Computed values

At the AM05 level, orthorhombic CsHgZnSe2 [Cmme] shows a calculated band-gap energy of 0.0 eV.

According to DFT (PBEsol), Ga3AlNAs3 [P3m1] has a ΔHf of -0.2 eV per atom.

According to DFT (r2SCAN), Mo2Co3Ag2 [R3m] has a magnetic moment of 0.7 μ_B/atom.

At the DFT (r2SCAN) level, monoclinic La3Pt3InGaSn [Pm] (-1.5% biaxial strain parallel to (100)) shows a longest In bond length in the first coordination shell of 3.453 Å and an ε⊥ (normal to the (100) plane) of 1.656 %.

At the DFT (r2SCAN) level, orthorhombic ZrCrP [Pnma] shows an aggregate shear-wave velocity VS of 4.164 km s⁻¹ and a Debye temperature from elastic constants of 550.5 K.

At the DFT (PBEsol) level, orthorhombic Ba2SnP2 [Immm] shows a ΔHf of -0.8 eV per atom.

At the PET-OMat-S (machine-learned potential) level, CsPdO6Br [P312] (+2.25% biaxial strain in the (11-20) plane) shows a mean atomic volume of 18 Å³ per atom.

At the hybrid DFT (HSE06) level, orthorhombic Y2TaN3O [Immm] (under 5 GPa) shows a longest Y bond length in the first coordination shell of 2.166 Å and a ΔV/V0 of -2.293 %.

According to PBEsol+DMFT, Ca3Ga3Sn2VO14 [P321] has a maximum long-time d-shell magnetic moment in the paramagnetic phase of 0.000 Bohr magnetons and a largest instantaneous d-shell magnetic moment of 1.440 Bohr magnetons.

According to r2SCAN+D3(BJ), monoclinic C5H10N2Se2 [C2/c] has a ΔHf of 0.0 eV per atom.

According to DFT (PBEsol), TiNbMo2N4 [P-3m1] (remark: doubtful: the average over energy may be far from the value at the Fermi level itself, and can even change the other way) has a density of electronic states g(E) within roughly 0.4 eV on either side of the Fermi level of 0.518 states/eV per atom.

According to hybrid DFT (HSE06), monoclinic U2CoS5 [C2/c] (+3% biaxial strain parallel to (001)) has a max. atomic spin moment ms of 1.895 Bohr magnetons, a strain energy of 11.39 meV/atom and a ⟨σ∥⟩ (tension positive) of 2.958 GPa.

According to hybrid DFT (HSE06), tetragonal AgCuCdSiTe4 [I-4] ((001) plane strained biaxially by +1.6%, remaining dimensions unchanged) has a calculated smallest valence-to-conduction band gap at the same k-point of 1.051 eV, a strain energy of 4.920 meV/atom and a ⟨σ∥⟩ (tension positive) of 1.493 GPa.

According to HSE06@PBE, a two-dimensional (2D) nanosheet of SnS2 (biaxial in-plane strain ε = +1.2%) has a calculated band-gap energy of 2.5 eV.

According to MACE-MPA-0 (machine-learned potential), hexagonal Nb2NiAl3 [P63/mmc] has a mean atomic volume of 15 Å³ per atom.

According to r2SCAN+D3(BJ), monoclinic Sb2O3 [P21/m] (under 4 GPa) has an average electron effective mass of 0.61 m₀.

At the DFT (r2SCAN) level, tetragonal TaNbWMo [P4222] shows a density of electronic states g(E) within roughly 0.4 eV on either side of the Fermi level of 0.712 states/eV per atom and an energy difference ΔE with respect to the F-43m ordered configuration of -1.933 meV/atom.

According to SevenNet-l3i5 (machine-learned potential), Cd5CuO6 [P31m] has a B0 of 96 GPa.

At the rev-vdW-DF2 level, monoclinic C8H18N2Te4 [C2/m] (under 1 GPa) shows an average electron effective mass of 1.45 m₀.

According to DFT-LDA, tetragonal ZnY2Pd3 [P4/mmm] ((001) plane strained biaxially by +2%, remaining dimensions unchanged) (remark: doubtful: the k-mesh, or the interpolation on it, may be too coarse) has a density of electronic states g(E) within roughly 0.2 eV on either side of the Fermi level of 0.493 states/eV per atom, a strain energy of 11.30 meV/atom and a ⟨σ∥⟩ (tension positive) of 4.863 GPa.

At the SevenNet-0 (machine-learned potential) level, tetragonal Cu2InBO4 [I-4] shows a lowest ω_opt(Γ) (< 0 if imaginary) of -67.19 cm-1.

At the MACE-MPA-0 (machine-learned potential) level, tetragonal Fe2Ni9Ge [P4/mmm] shows a mean atomic volume of 11 Å³ per atom.

When C8H6N2S6 (P21/c) at ambient pressure is measured, the volume is 13.60 Å³/atom (150 K, diffraction). At the rVV10 level, monoclinic C8H6N2S6 [P21/c] (under 1 GPa) shows a mean atomic volume of 13 Å³ per atom.

At the r2SCAN0+SOC level, hexagonal CsZnP [P-6m2] (uniaxial strain ∥ [1-100]: -1.6%) shows a mean atomic volume of 28 Å³ per atom.